{"formula": "InGaPAs", "sg": "P3m1", "case": "-0.5% biaxial strain in the (11-20) plane", "xc": "GGA-PBEsol", "remark": "without LO-TO splitting", "ω_max(Γ) [cm⁻¹]": 342}
{"formula": "sphalerite ZnSe", "case": "ε_[111] = -1%, uniaxial", "xc": "GGA-PBEsol", "atomic volume [Å^3/atom]": 22.3, "measured": "unstrained ZnSe (F-43m): volume = 22.76 Å³/atom (diffraction)"}